Simulation summary

Formula; Symmetry; Case; Theory; Remark; Result; experiment
ScPd2Sb (scandium palladium antimonide); Fm-3m; -; PBEsol; -; ΔE_f -0.85 eV atom⁻¹; -
C14H9I; Pnma; -; r2SCAN+D3(BJ); -; orientationally averaged effective hole mass (harmonic average) 3.442 m₀; -
ZnAg2SiSSe3; Cc; -; HSE06; -; energy per atom referenced to the Cm-ordered phase with 67% unlike pairs -6.883 meV/atom; -
hcp Pd; -; -; PET-OMat-S (machine-learned potential); without LO-TO splitting; ω_max(Γ) 205 cm-1; -
Pd4Te3SeCl8; Cm; -; HSE06+D3(BJ); -; calculated smallest valence-to-conduction band gap at the same k-point 1.696 eV; -
CdClI; Cm; Cm order with 50% unlike pairs; PBEsol+D3; -; relative energy vs. C2/m ordering 29.57 meV/atom; -
Sc-Pt-Au-Ag compound Sc4PtAuAg6; I4mm; -; HSE06; -; calculated band gap E_g 0.00 eV; -
Ti-Pt-Li compound TiPt3Li2; Cmmm; -; PET-OMAD-S (machine-learned potential); -; ΔE_f -0.75 eV atom⁻¹; -
In-Ni compound InNi5; P-62m; -; WC; -; "mean density of states in a window of roughly ±0.2 eV centred on E_F 1.376 states/eV per atom; spin polarization P close to the Fermi level -52.40 %; highest spin moment of any atom 0.367 μ_B"; -
C4H6N4O3S2; P-1; under 3 GPa pressure; HISS; -; calculated smallest valence-to-conduction band gap at the same k-point 4.866 eV; -
Mn5Fe2Ni7; P4/mmm; +3.6% biaxial strain in the (001) plane; MEAM (force field); -; volume per atom 11.9 Å3/atom; -
C49 HfGe2; -; -; r2SCAN; -; "unit-cell parameter a 3.781 Å; lattice parameter b 15.02 Å; lattice parameter c 3.743 Å; mass per unit volume 10.11 g/cc; ⟨d_NN⟩ 2.665 Å; shortest interatomic distance involving Hf 2.754 Å"; a = 3.793 Å (polycrystal, powder X-ray diffraction, on the paper's own axes)
HfN (hafnium nitride); P6_3/mmc; under uniaxial strain of -0.75% in the [0001] direction; r2SCAN; -; "mean density of states in a window of roughly ±0.2 eV centred on E_F 0.243 states/eV per atom; elastic strain energy 1.074 meV/atom; σ (uniaxial, tension positive) -4.134 GPa"; -
Pt-Zn compound Pt3Zn4; R-3m; -; SevenNet-l3i5 (machine-learned potential); -; volume per atom 16.1 Å3/atom; -
KRhSe2; R-3m; -; PBEsol+DMFT; -; "max. long-lived d moment (PM state) 0.000 μ_B; highest instantaneous on-site magnetic moment of the d electrons 1.166 μ_B"; -
PbF4 (lead fluoride); I-43m; under 2 GPa pressure; rev-vdW-DF2; -; volume per atom 13.8 Å3/atom; PbF4 (I4/mmm) at ambient pressure: volume 14.48 Å³/atom (diffraction)